Simulation summary

We ran optB88-vdW on orthorhombic MgN2Si and found that its theoretical smallest direct gap is 4.586 eV. Experiment gives MgN2Si (Pna21) a smallest direct gap of 6.35 eV (film, optical transmittance).
We ran PBE+D3(BJ) on a 2D slab of 3R-MoS2 (number of layers: 2) (remark: doubtful) and found that its mean electron effective mass is 0.78 electron masses.
When K2LiP (Cmcm) is calculated with LDA (remark: doubtful), the hole mass (harmonic mean over directions) is 2.590 m_e.
We ran SCAN on the (11-20) facet of ordered Ga0.5Al0.5P (P3m1) (7.6 Å thick) and found that its ionization potential is 5.97 eV.
When O substituting for N (site 3 of 8) in Si5GeN8 (Pm) (1 in 16) is calculated with PBE, the substitution energy is 0.03 eV.
We ran PW91 on InY2 (P6_3/mmc) and found that its density of states within about 0.2 eV of the Fermi level is 1.349 states/eV per atom.
We ran PBEsol on a (0001)-oriented film of Li (~10 Å thick) and found that its work function is 3.39 eV.
When Rb substituting for K (site 2 of 2) in K2MoO4 (P-1) (1 in 8) is calculated with r2SCAN, the lattice constant a is 6.072 Å, the lattice constant b is 6.917 Å, the lattice constant c is 7.602 Å, the mean distance from the doped site to its 6 nearest neighbours is 2.894 Å and the change in volume per atom is 1.607 %.
We ran PBE on the (010) facet of ordered NiGe0.5Si0.5 (Pmn2_1) (10.8 Å thick) and found that its density of states within about 0.2 eV of the Fermi level is 0.457 states/eV per atom.
When Ge2HfO8Ti (Immm) is calculated with PBE, the density is 6.402 g/cm³, the mean distance to the nearest neighbour is 1.948 Å, the lattice constant a is 5.986 Å, the lattice constant b is 6.527 Å, the lattice constant c is 6.633 Å and the mean distance from Ti to its 6 nearest neighbours is 1.983 Å.
When the (100) facet of SiTi (Cmmm) (5.4 Å thick) is calculated with PBE (remark: doubtful: it includes the strain energy of another functional's geometry), the surface energy is 1.52 J/m².
When α-Ti is calculated with optB88-vdW, the density of states within about 0.4 eV of the Fermi level is 1.282 states/eV per atom.